Simulation summary

- Rb4Au4Se2TeS (Imm2, no. 44): HSE06 computed smallest direct gap 2.946 eV
- CaHgO2 (calcium mercury oxide) (P63/mmc, no. 194): HSE06 computed smallest direct gap 3.718 eV
- GeSi7 (P-43m, no. 215), +2.4% uniaxial strain along [111]: B1WC computed smallest direct gap 0.962 eV
- Ca4PbTe5 (calcium lead telluride) (I4/mmm, no. 139), +1.8% shear strain between [100] and [001]: HSE06 computed smallest direct gap 1.717 eV, energy relative to the unstrained structure 0.592 meV atom⁻¹, σ_shear 0.319 GPa
- CsRbH4N2 (Pm, no. 6): HSE06 computed smallest direct gap 3.310 eV
- InBiTa2O8 (indium bismuth tantalum oxide) (P-1, no. 2), +0.8% biaxial strain in the (001) plane: PBEsol computed smallest direct gap 3.129 eV
- Ca2SnTe3 (calcium tin telluride) (Immm, no. 71): N12-SX computed smallest direct gap 1.629 eV
- Sr2ThS4 (Cmmm): DD-RSH-CAM+SOC computed smallest direct gap 4.450 eV
- LiIrSe2 (R-3m), -3% biaxial strain in the (11-20) plane: HSE06 computed smallest direct gap 1.718 eV
- ScNbO4 (I41/a): BEEF-vdW computed smallest direct gap 3.580 eV; vs measured: ScNbO4 (monoclinic wolframite-type, P2/c): band gap 4.8 eV (powder, UV-vis diffuse reflectance)
- Cd4ZnTe5 (I-4m2): TASK computed smallest direct gap 1.975 eV; vs measured: Cd0.8Zn0.2Te (alloy, F-43m): optical gap 1.57 eV (300 K, transmission cut-on energy, optical transmission)
- GaAl4N5 (I-4), at 2.5 GPa: HSE06 computed smallest direct gap 4.958 eV
- AsSeBr (R3m, no. 160), on the lattice of SbSeBr: DD-r2SCANH computed smallest direct gap 1.693 eV
- MgSnO3 (magnesium tin oxide) (P21/m, no. 11), on the lattice of MgGeO3: QSGW computed smallest direct gap 4.959 eV
- CdTe (cadmium telluride), -1% biaxial strain in the (111) plane: HSE06 computed smallest direct gap 1.532 eV; vs measured: unstrained CdTe (zinc blende, F-43m): band gap 1.5 eV
- Ag2ZnSnS4 (silver zinc tin sulfide) (Pc, no. 7), -0.75% biaxial strain in the (001) plane: HISS+SOC computed smallest direct gap 2.445 eV, energy relative to the unstrained structure 0.707 meV atom⁻¹, average in-plane stress (σxx + σyy)/2 (tensile > 0) -0.656 GPa
- MgO (P3m1): GW (G₀W₀@HSE06) computed smallest direct gap 6.715 eV; vs measured: MgO (Fm-3m): band gap 7.7 eV (direct, optical)
- Sr4MgS5 (strontium magnesium sulfide) (I4/mmm, no. 139): r2SCAN computed smallest direct gap 2.743 eV
- YAsSe4 (P-1, no. 2), at 0.5 GPa: HSE06+D3(BJ) computed smallest direct gap 1.230 eV
- Al3BN4 (R3m, no. 160): PBE0 computed smallest direct gap 5.836 eV
- calcite CaCO3 (R-3c), +2.25% biaxial strain in the (10-10) plane, other dimensions held: HSE06 computed smallest direct gap 7.197 eV
- YNbO4 (Cmmm): QSGW computed smallest direct gap 5.151 eV; vs measured: YNbO4 (monoclinic fergusonite, C2/c): band gap 4.56 eV (powder, 300 K, diffuse reflectance)
- LiI (lithium iodide) (P-3m1, no. 164), -1% uniaxial strain along [1-100]: DD-r2SCANH computed smallest direct gap 6.703 eV; vs measured: unstrained LiI (NaCl structure, Fm-3m): band gap 6.1 eV
- Zn4O3S (I-42m, no. 121), at 12 GPa: BEEF-vdW computed smallest direct gap 1.121 eV
- BeLi2Br4 (beryllium lithium bromide) (I-42m, no. 121): HSEsol computed smallest direct gap 6.287 eV
- alpha-SnSe (Pnma, no. 62), -0.8% uniaxial strain along [100]: HSE06 computed smallest direct gap 1.313 eV; vs measured: unstrained SnSe (orthorhombic (GeS-type, Pnma)): smallest direct gap 1.07 eV (single crystal, 20 K, photoreflectance)
- CdZn3S3Te (P3m1): DD-r2SCANH computed smallest direct gap 1.572 eV
- LiLaS2 (lithium lanthanum sulfide) (P-3m1, no. 164): HSE06 computed smallest direct gap 3.250 eV
- Mg2ZnO3 (magnesium zinc oxide) (Immm, no. 71), +1.6% uniaxial strain along [001], other dimensions held: r2SCAN computed smallest direct gap 4.181 eV
- Ca3Sc4O9 (calcium scandium oxide) (R3, no. 146), on the lattice of Sr3Sc4O9: RS-DDH computed smallest direct gap 6.272 eV
- Na2Li2CaP2 (sodium lithium calcium phosphide) (R-3m, no. 166), -2.4% uniaxial strain along [1-100]: r2SCAN+D4 computed smallest direct gap 1.752 eV
- ZnSiN2 (R3m, no. 160), at 9 GPa: LDA computed smallest direct gap 1.169 eV